DFT results

| Crystal | Space group | System | Method | Remark | Result | expt. |
|---|---|---|---|---|---|---|
| Sr2CoMoO6 | Fm-3m | at 2 GPa | PBEsol | - | largest atomic spin magnetic moment 2.570 μ_B | - |
| Al₇Cu₃Co₂Ru₂ | P4mm | under 9 GPa pressure | PBE | doubtful | largest atomic spin magnetic moment 0.000 μ_B | - |
| Al₂Fe₃O₆ | Pnnm | - | PBE+U | - | largest atomic spin magnetic moment 3.740 μ_B | - |
| NbGdO₄ | C2/c | - | PBE+U | - | largest atomic spin magnetic moment 6.840 μ_B | - |
| VMnGa5 | Cmmm | - | PBE | - | largest atomic spin magnetic moment 2.470 μ_B | - |
| rhombohedral FeBiO₃ | - | - | LDA | - | largest atomic spin magnetic moment 3.808 μ_B | ordered moment = 3.7 μB (perovskite, for Fe, neutron diffraction) |
| Mn₂SeTe | P2/m | ε_[001] = -3%, uniaxial | HSE06 | - | largest atomic spin magnetic moment 4.465 μ_B | - |
| V₂PtNa₆F₁₈ | P1 | - | r2SCAN | - | largest atomic spin magnetic moment 0.960 μ_B | - |
| CoNaO₂ | Pmmn | - | PBEsol | - | largest atomic spin magnetic moment 1.520 μ_B | - |
| Sn₂CuZnO₆ | Cm | - | PW91 | - | largest atomic spin magnetic moment 0.582 μ_B | - |
| FeCoB2 | P21/m | +2.4% biaxial strain in the (010) plane | PBEsol | - | largest atomic spin magnetic moment 0.973 μ_B; mean in-plane normal stress in the tension-positive convention 9.232 GPa | - |
| CoLi₂Cl₄ | Cmmm | - | HSE06 | - | largest atomic spin magnetic moment 2.656 μ_B | ordered moment = 2.19 μB (low temperature orthorhombic, for Co, 3.5 K, neutron powder diffraction) |
| MnSrO₃ | Pm3̄m | cell parameters taken from SrVO₃ | r2SCAN | - | largest atomic spin magnetic moment 2.746 μ_B | unstrained MnSrO3 (cubic perovskite, Pm-3m): ordered moment = 2.6 μB (for Mn) |
| Sc3Fe2Ge3 | Cmcm | - | PBE | - | largest atomic spin magnetic moment 0.000 μ_B | - |
| Cs2MoNaF6 | Fm-3m | - | PW91 | - | largest atomic spin magnetic moment 2.517 μ_B | - |
| H₄MnO₂Br₂ | C2/m | ε_[010] = +3%, uniaxial | PBEsol | not the ground state | largest atomic spin magnetic moment 4.437 μ_B; strain-induced change in total energy 0.713 meV per atom; σ (uniaxial, tension positive) 0.636 GPa | - |
| Ta₂MnBa₃O₉ | P3̄m1 | - | PBE+U | - | largest atomic spin magnetic moment 4.600 μ_B | - |
| FeMnLi₂O₄ | P2 | -1.5% equibiaxial strain in (001), other strain components zero | PBEsol | - | largest atomic spin magnetic moment 3.653 μ_B | - |
| InCoRbF₆ | Imma | - | r2SCAN | - | largest atomic spin magnetic moment 2.760 μ_B | - |
| Na2BaV2O7 | Cmcm | - | PBE+U | - | largest atomic spin magnetic moment 0.000 μ_B | - |
| Be15V6Cu8 | Fm-3m | - | PBE | - | largest atomic spin magnetic moment 0.000 μ_B | - |
| Fe₁₁Gd₃Si₄ | P6/mmm | - | PBE+U | - | largest atomic spin magnetic moment 7.050 μ_B | - |
| Ga₄Eu | I4/mmm | (001) biaxial strain, ε = +1.5% | PBE | - | largest atomic spin magnetic moment 6.565 μ_B; strain-induced change in total energy 2.129 meV per atom; mean in-plane normal stress in the tension-positive convention 1.096 GPa | - |
| Fe2CoZn10 | Fmm2 | - | PBE | - | largest atomic spin magnetic moment 2.300 μ_B | - |
| MgCr2O4 | Fd-3m | - | AM05 | not the ground state | largest atomic spin magnetic moment 2.909 μ_B | ordered moment = 2.2 μB (spinel, for Cr) |
| Cr₄Tl₂O₉ | P3̄c1 | - | r2SCAN | - | largest atomic spin magnetic moment 2.920 μ_B | - |
| SnVS₄ | P3m1 | - | PBE+D3(BJ) | - | largest atomic spin magnetic moment 1.012 μ_B | - |
| V₂Nb₂SrO₁₁ | R3̄m | - | r2SCAN | - | largest atomic spin magnetic moment 0.000 μ_B | - |
| VHfGeO₆ | P3m1 | under 10 GPa pressure | HSE06 | - | largest atomic spin magnetic moment 1.131 μ_B | - |
| Mn2HfO4 | P4122 | - | PBE+U | - | largest atomic spin magnetic moment 4.590 μ_B | - |
| Mn₃Ti₅Li₄O₁₆ | Cm | - | r2SCAN | - | largest atomic spin magnetic moment 4.400 μ_B | - |
| Al₂Fe₂MgO₆ | Pnnm | - | PBE+U | - | largest atomic spin magnetic moment 3.750 μ_B | - |